Computed values

When Na2ZnSnSeTe3 in Cm is calculated with DFT (PBEsol), the heat of formation is -0.48 eV per atom. We ran DFT (PBEsol) on Ba2HfS4 in I4/mmm, #139 (remark: doubtful) and found that its direction-averaged optical dielectric constant is 7.289 and its directionally averaged long-wavelength refractive index is 2.700. When α-MoB2 in P6/mmm is calculated with DFT (r2SCAN), the mean atomic volume is 8.7 Å3/atom. In the lab, MoB2 (P6/mmm) shows a volume of 8.14 Å³/atom (diffraction). When BeCdO2 in I-42d, #122 (at 12 GPa) is calculated with GW (G0W0 from r2SCAN), the calculated Eg (direct) is 3.461 eV. We ran hybrid DFT (HSE06) on YZnGa5 in P4/mmm, #123 and found that its calculated bandgap energy is 0.00 eV. We ran r2SCAN+D3(BJ)-ATM on MgLu2O4 in Imma, #74 and found that its electron effective mass m* is 0.39 m₀. We ran hybrid DFT (HSE06) on TaMnRu2 in P4/mmm, #123 and found that its electronic DOS in a window of about ±0.4 eV centered on the Fermi energy is 0.358 states/eV per atom, its DOS spin polarization near EF is 63.46 % and its maximum atom-resolved spin moment is 4.135 μB. We ran hybrid DFT (HSE06) on Cs4Hg2PAs in P-6m2, #187 (remark: doubtful: it includes the strain energy of another functional's geometry) and found that its heat of formation is -0.14 eV per atom. When Cd3Zn2STe4 in R3m, #160 is calculated with PET-OMAD-S+D3(BJ) (machine-learned potential), the heat of formation is -0.35 eV per atom. When bcc sulphur hexafluoride is calculated with r2SCAN+D3(BJ) (remark: doubtful: two programs disagree under rev-vdW-DF2), the mean atomic volume is 13.2 Å3/atom. Experimentally, SF6 (C2/m) has a volume of 12.64 Å³/atom (diffraction). When Al3BN2As2 in P3m1 (on the lattice of Al3BN2P2) is calculated with MACE-MPA-0 (machine-learned potential) (remark: without LO-TO splitting), the top zone-centre optical mode is 732 cm⁻¹. We ran N12 on Y3GaO6 in Cmc21, #36 (at 12 GPa) and found that its mean atomic volume is 12.1 Å3/atom. We ran hybrid DFT (HSE06) on La2Au3Sb in Pmm2, #25 (remark: doubtful: it includes the strain energy of another functional's geometry) and found that its heat of formation is -0.94 eV per atom. When LaNiSi2 in R3m, #160 (in the SrNiSi2 lattice) is calculated with DFT (PBEsol), the bulk resistivity at room temperature is 40.8 μΩ-cm. We ran vdW-DF3-opt1 on WGeSi in P-62m, #189 and found that its heat of formation is 0.33 eV per atom. When ZrPtAg in I4mm, #107 (in the TiPtAg lattice) is calculated with hybrid DFT (HSE06), the lowest Γ-point phonon frequency excluding acoustic modes (imaginary reported as negative) is 157.5 cm⁻¹. When Zn2GeSiN4 in I-4 is calculated with DFT (PBEsol), the lowest Γ-point phonon frequency excluding acoustic modes (imaginary reported as negative) is 172.4 cm⁻¹, the direction-averaged optical dielectric constant is 5.592, the directionally averaged long-wavelength refractive index is 2.365 and the double refraction (ne − no) is -0.006. When SnPb2SiO8 in Cmmm is calculated with DFT (r2SCAN), the Hill-averaged shear modulus GH is 71.55 GPa, the Hill Young's modulus EH is 190.7 GPa, the Poisson's ratio (Voigt–Reuss–Hill average) is 0.333, the polycrystalline longitudinal sound velocity is 5.962 km s⁻¹ and the polycrystalline transverse sound velocity is 2.984 km s⁻¹. When thallium cobalt trichloride (TlCoCl3) in P63/mmc, #194 (-2.4% (10-10) biaxial strain, out-of-plane dimension fixed) is calculated with hybrid DFT (HSE06), the maximum atom-resolved spin moment is 2.693 μB, the strain energy is 5.137 meV per atom and the direction-averaged in-plane stress σip (positive for tension) is -1.420 GPa. We ran SOGGA on Nb2CN in Amm2, #38 and found that its electronic DOS in a window of about ±0.4 eV centered on the Fermi energy is 0.382 states/eV per atom. We ran HSEsol on FrLuS2 in P63/mmc and found that its calculated bandgap energy is 2.87 eV. We ran WC on AgSn2 in Fm-3m (remark: doubtful) and found that its electronic DOS in a window of about ±0.2 eV centered on the Fermi energy is 0.545 states/eV per atom and its average electron speed at the Fermi level is 10.28 10⁵ m/s. We ran r2SCAN+D3(BJ) on HfZr3Se6Te2 in P3m1, #156 (biaxial ε∥ = -0.75%, (0001) plane) and found that its lattice constant a is 3.795 Å, its lattice parameter c is 25.47 Å, its density ρ is 6.175 g/cm^3, its mean nearest-neighbour (NN) spacing is 2.712 Å, its minimum first-shell distance around Te is 2.873 Å and its longest Te bond length in the first coordination shell is 2.899 Å. When aluminium oxide (Al2O3) in R3m, #160 (+2.4% (10-10) biaxial strain, out-of-plane dimension fixed) is calculated with DFT (PBEsol), the strain energy is 15.00 meV per atom and the direction-averaged in-plane stress σip (positive for tension) is 10.50 GPa.